Calculations on Cs2Cu2ZrTe4 [C222] with r2SCAN yield a ρ_calc of 5.37 g/cc, an energy relative to competing phases of -13 meV/atom and an energy of cohesion of 3.58 eV atom⁻¹.
With r2SCAN+rVV10, we obtain for CrSBr [Pmmn] (remark: the magnetic order is undecided) a net spin moment of 1.00 μB/atom. Measurements on it find a saturation moment per atom of 0.9167 μB (orthorhombic layered van der Waals, single crystal, in a saturating field, magnetization).